{"formula": "NiPdSn2", "sg": "No. 11", "xc": "GGA-PBEsol", "remark": "without LO-TO splitting", "highest optical phonon frequency at Γ [cm⁻¹]": 206}
{"formula": "dolomite CaMgC2O6", "case": "ε_[11-20] = +1.6%, uniaxial", "xc": "r2SCAN meta-GGA", "remark": "without LO-TO splitting", "highest optical phonon frequency at Γ [cm⁻¹]": 1451, "experiment": "unstrained CaMgC2O6 (R-3): highest zone-centre phonon 1441 cm⁻¹ (295 K, Raman)"}
{"formula": "rock salt YS", "xc": "DFT-LDA", "remark": "without LO-TO splitting", "highest optical phonon frequency at Γ [cm⁻¹]": 309}
{"formula": "HfZr2TiO8", "sg": "No. 21", "case": "+3% equibiaxial strain in (010), other strain components zero", "xc": "GGA-PBEsol", "remark": "without LO-TO splitting", "highest optical phonon frequency at Γ [cm⁻¹]": 732}
{"formula": "K2WF6", "sg": "No. 189", "xc": "GGA-PBEsol", "remark": "without LO-TO splitting", "highest optical phonon frequency at Γ [cm⁻¹]": 525}
{"formula": "Pd6Si", "sg": "No. 123", "xc": "r2SCAN meta-GGA", "remark": "without LO-TO splitting", "highest optical phonon frequency at Γ [cm⁻¹]": 363}
{"formula": "CoSc2O", "sg": "No. 166", "xc": "GGA-PBEsol", "remark": "without LO-TO splitting", "highest optical phonon frequency at Γ [cm⁻¹]": 398}
{"formula": "Sc4CoCu3", "sg": "No. 123", "xc": "r2SCAN meta-GGA", "remark": "without LO-TO splitting", "highest optical phonon frequency at Γ [cm⁻¹]": 275}
{"formula": "HfGeSi4N8", "sg": "No. 6", "xc": "GFN1-xTB (tight binding)", "remark": "without LO-TO splitting", "highest optical phonon frequency at Γ [cm⁻¹]": 992}
{"formula": "K2H2Te", "sg": "C2/c", "xc": "PET-OMat-S (machine-learned potential)", "remark": "without LO-TO splitting", "highest optical phonon frequency at Γ [cm⁻¹]": 4147}
{"formula": "Mn3Cu2Ag3", "sg": "No. 71", "xc": "PET-OMat-S (machine-learned potential)", "remark": "without LO-TO splitting", "highest optical phonon frequency at Γ [cm⁻¹]": 209}
{"formula": "CaCrRh2", "sg": "P4/mmm", "xc": "GGA-PBEsol", "remark": "without LO-TO splitting", "highest optical phonon frequency at Γ [cm⁻¹]": 272}